We ran HSE06 on the (100) FeNi3 surface (space group P4/nmm, No. 129) (film thickness 3.7 Å) (remark: doubtful: it includes the strain energy of another functional's geometry) and found that its surface energy is 1.7 J/m2.
When the Se_As defect in In4NP2As (space group Pm, No. 6) (on 1 of 4 sublattice sites) is calculated with r²SCAN+rVV10, the substitution energy is -1.0 eV.
We ran r²SCAN+rVV10 on Mo3S4Te2 (space group Cm, No. 8) and found that its mean distance from S to its 3 nearest neighbours is 2.414 Å.
We ran HSE06 on the In_Sn defect in perovskite strontium stannate (space group Pnma, No. 62) (on 1 of 8 sublattice sites) and found that its calculated widest gap near the Fermi level is 3.594 eV and its calculated gap between filled and empty levels is 0.000 eV. Measurements on undoped SrSnO3 (Pnma) find a band gap of 3.9 eV (powder, 295 K, UV-Vis-NIR reflectance).
When the K_Sr defect in TiSr6O8 (space group Fm-3m, No. 225) (on 1 of 12 sublattice sites) is calculated with vdW-DF-cx (remark: doubtful: it includes the strain energy of another functional's geometry), the substitution energy is 4.3 eV.
We ran PBEsol on the neutral O_i defect in PtSn3S4Se4 (space group Pm, No. 6) (24-atom simulation cell, with respect to the elemental phases) (remark: doubtful: it includes the strain energy of another functional's geometry) and found that its formation energy is -0.9 eV.
When PdFeLa2O6 (space group R-3, No. 148) is calculated with PBEsol (remark: not the ground state), the lowest optical phonon at the zone centre (negative if imaginary) is 62.40 cm⁻¹.
When the (100) Pd2Nb surface (space group I4/mmm, No. 139) (film thickness 5.0 Å) is calculated with PBEsol, the density of states within about 0.2 eV of the Fermi level is 0.748 states/eV per atom.